Computed values

gamma-BiB₃O₆ | GW (G0W0 from r2SCAN) | computed min. direct gap 5.83 eV | quasiparticle renormalization factor Z at the VBM 0.80 | spectral weight of the quasiparticle peak at the CBM 0.84 | computed fundamental gap including spin–orbit effects 5.21 eV | computed smallest same-k valence-to-conduction gap with SOC 5.23 eV [experiment: BiB3O6 (C2): band gap 4.55 eV (single crystal)]
Ir₅Ru₃ (Pmm2) | r²SCAN | ρλ product along the least favorable axis 8.91 ×10⁻¹⁶ Ω m²
YTeS (Immm) | r2SCAN+rVV10 | enthalpy of formation -1.8 eV atom⁻¹
Al₂Fe₃Cr (Cmmm) | r²SCAN | volume per atom 12 A^3/atom
Pb₄Te₃I₂ (C2/m) | r2SCAN shifted to the HSE06 gap + SOC | long-wavelength index of refraction 4.03 | high-frequency dielectric constant 16.3 | refractive index n (λ = 589 nm) 4.15 | birefringence in the long-wavelength limit 0.728 | birefringence at a wavelength of 589 nm 0.547 | direct absorption edge (α = 1 μm⁻¹) 0.84 eV
BiNaS₂ (R3̄m) | r²SCAN | ΔE_hull 0.0 meV atom⁻¹ | E_coh 3.20 eV atom⁻¹ | ρ 5.14 g cm⁻³ | DFT+SOC formation energy -0.787 eV atom⁻¹
Pb₂TlCsCl₆ (Amm2) | r2SCAN+rVV10 | conduction-band density-of-states effective mass 0.88 m_e | effective density of states at the conduction band edge at room temperature 2.1e+19 cm^-3 | ΔE to next CB 0.15 eV | hole mass 0.37 m_e | mh* (DOS) 0.36 m_e | effective density of states in the valence band at room temperature 5.4e+18 cm^-3
Mn₁₂La₂P₇ (P6̄) | r²SCAN | enthalpy of formation -0.7 eV atom⁻¹